Calculated properties

According to vdW-DF2, NaPbLaBr6 [P3, trigonal] has a hole mass (harmonic mean over directions) of 1.220 m_e.
At the r2SCAN level, GaB4As3PSb [P1, triclinic] (under an applied pressure of 12 GPa) shows a volume of 14.4 Å³/atom.
According to HSE06, VBSbO [P4/nmm, tetragonal] (in the VBAsO lattice) has a theoretical band gap of 0.00 eV.
According to PBEsol+DMFT, Hf2ZrTiN4 [Pmmm, orthorhombic] has a largest lasting moment of a d shell in the paramagnet of 0.145 μB, a largest instantaneous moment of a d shell of 1.440 μB and a mass enhancement of the quasiparticles of 1.111.
At the PET-OMat-S (machine-learned potential) level, Mo2CoNiSi2 [F-43m, cubic] shows an energy of formation of -0.08 eV/atom.
Experiment gives MgTe (F-43m) a band gap of 3.6 eV. At the MGGAC level, MgTe [F-43m] shows a theoretical band gap of 3.72 eV.
According to PBEsol, IrPt4Ag3 [P3m1] (remark: doubtful) has a largest spin moment on one atom of 0.118 μB.
At the BEEF-vdW level, SnMoSSe3 [Pm, monoclinic] shows a density of states within about 0.2 eV of the Fermi level of 0.373 states/eV per atom.
At the r2SCAN level, VCu8 [I4/mmm, tetragonal] shows a volume of 12.0 Å³/atom.
According to HSE06, MgMn3SSe3 [P3m1, trigonal] has a net moment of 1.87 μB/atom.
At the SCAN level, TiTaO4 [I-4m2] shows a density of states within about 0.2 eV of the Fermi level of 0.340 states/eV per atom, a spin polarisation near the Fermi level of 80.49 % and a largest spin moment on one atom of 0.667 μB.
At the HSE12 level, CaCoNiSi2 [P4_2/mmc, tetragonal] shows a theoretical band gap of 0.00 eV.
According to M08-SO, Ga2Al4AsBi5 [P3m1, trigonal] has a theoretical band gap of 1.40 eV.
Experiment gives unstrained Cu (Fm-3m) a volume of 11.81 Å³/atom (diffraction). At the HSE06 level, hcp Cu [P6_3/mmc, hexagonal] ((0001)-plane biaxial strain: +1.5%) shows a volume of 12.2 Å³/atom.
At the PET-OMAD-S (machine-learned potential) level, RuPtP [F-43m] shows a longitudinal speed of sound in a polycrystal of 5.227 km/s, a transverse speed of sound in a polycrystal of 2.462 km/s and an elastic Debye temperature of 340.6 K.
At the PET-OMat-S (machine-learned potential) level, Mn5Co2Ni5 [C2/m, monoclinic] shows an energy of formation of 0.00 eV/atom.
At the HSE06 level, TaBAsO [P4/nmm, tetragonal] shows a theoretical band gap of 0.00 eV.
At the r2SCAN level, CaCu2O2 [I41/amd] shows a volume of 13.1 Å³/atom.
At the N12-SX level, InGa2N2Sb [P3m1, trigonal] (in the InAl2N2Sb lattice) shows a density of states within about 0.2 eV of the Fermi level of 0.129 states/eV per atom.
At the RS-DDH level, Cs6OSe2 [P-3m1, trigonal] shows a theoretical band gap of 3.31 eV.
According to PBEsol, Mg3Sn2S3Te2 [R3m, rhombohedral] has a volume of 23.2 Å³/atom.
According to PBEsol, Ti6Ga2C [P4/mmm, tetragonal] (remark: without LO-TO splitting) has a top optical phonon of 725 cm-1.
According to WC, CaPbHgO2Cl2 [Cm, monoclinic] (remark: doubtful) has a hole mass (harmonic mean over directions) of 1.563 m_e.
According to r2SCAN, Al4CO4 [Cmc2_1, orthorhombic] ([010], [100] shear strain component = +4.5%) has a median energy of the optical transitions of 9.760 eV, an energy relative to the unstrained cell of 5.164 meV/atom and a shear stress of 2.991 GPa.
According to r2SCAN, MnPt5 [Amm2, orthorhombic] has a volume of 15.2 Å³/atom.
At the HSE06 level, Li2CdSiSe4 [I-42m, tetragonal] shows a mean electron mass of 0.21 m_e.
According to PBEsol, Sr3SiH2 [Cmcm, orthorhombic] (remark: doubtful: the gap is so narrow that the bands may be inverted) has a mean electron mass of 0.15 m_e.
According to vdW-DF3-opt1, BeHg3S4 [P-43m, cubic] (remark: doubtful: the gap is so narrow that the bands may be inverted) has a mean electron mass of 0.07 m_e.
At the PBEsol+DMFT level, Ca2AlCrF10 [P-1, triclinic] (under an applied pressure of 6 GPa) shows a largest lasting moment of a d shell in the paramagnet of 2.932 μB and a largest instantaneous moment of a d shell of 3.015 μB.
According to r2SCAN, Hf4MoC2N3 [I4mm] has a volume of 11.5 Å³/atom.
According to LDA, V7Mo2 [C2/m, monoclinic] (under an applied pressure of 2 GPa) has a density of states within about 0.2 eV of the Fermi level of 1.351 states/eV per atom.
Experiment gives BaSi2 (orthorhombic) a band gap of 1.3 eV (polycrystal, resistivity vs temperature). At the HSE06 level, EuGe2-type BaSi2 shows a theoretical band gap of 0.00 eV.